{"formula": "MgCdZn4O6", "sg": "P3", "case": "neutral Cd-on-Zn antisite (site 2 of 2), 36-atom cell", "xc": "evGW0@r²SCAN", "theoretical largest E_g near the Fermi energy [eV]": 2.115, "theoretical HOMO-LUMO gap [eV]": 2.115}
{"formula": "monoclinic SnMgSi₂O₇", "sg": "C2, no. 5", "xc": "HSE06 hybrid DFT", "theoretical largest E_g near the Fermi energy [eV]": 5.505, "theoretical HOMO-LUMO gap [eV]": 5.505}
{"formula": "orthorhombic GeO₂ (germanium oxide)", "sg": "Ima2, no. 46", "xc": "TASK", "theoretical largest E_g near the Fermi energy [eV]": 5.634, "theoretical HOMO-LUMO gap [eV]": 5.634, "lab value": "GeO2 (rutile, P42/mnm): band gap = 4.68 eV (10 K, optical absorption)"}
{"formula": "cubic CuH₃NCl", "sg": "I2₁3, no. 199", "case": "neutral vacancy on the chlorine sublattice (V_Cl), 48-atom supercell", "xc": "sX-LDA", "remark": "doubtful", "theoretical largest E_g near the Fermi energy [eV]": 1.875}
{"formula": "monoclinic AuNa₃K₂O₄", "sg": "C2/m, no. 12", "case": "calcium on the potassium site (Ca_K), 1 out of 6", "xc": "DFT (PBEsol)", "remark": "doubtful: the moment doesn't fit the electron count, so bands are partly filled on this k-mesh", "theoretical largest E_g near the Fermi energy [eV]": 1.437, "theoretical HOMO-LUMO gap [eV]": 0.000}
{"formula": "rhombohedral ScAsO₃", "sg": "R3m, no. 160", "case": "tin on the arsenic site (Sn_As), 1 out of 7", "xc": "HSE06 hybrid DFT", "theoretical largest E_g near the Fermi energy [eV]": 3.199, "theoretical HOMO-LUMO gap [eV]": 1.800, "net μ_spin per cell [Bohr magnetons]": 1, "maximum local spin moment [Bohr magnetons]": 0.418}
{"formula": "orthorhombic ZrCdTlF₇", "sg": "Cmcm, no. 63", "xc": "DD-RSH-CAM", "theoretical largest E_g near the Fermi energy [eV]": 8.470, "theoretical HOMO-LUMO gap [eV]": 8.470}
{"formula": "monoclinic Ti₃Pb₂SrO₉", "sg": "Pm, no. 6", "case": "niobium on the titanium site (Nb_Ti) (site 2 of 3), 1 out of 6", "xc": "HSE06 hybrid DFT", "theoretical largest E_g near the Fermi energy [eV]": 3.023, "theoretical HOMO-LUMO gap [eV]": 0.000}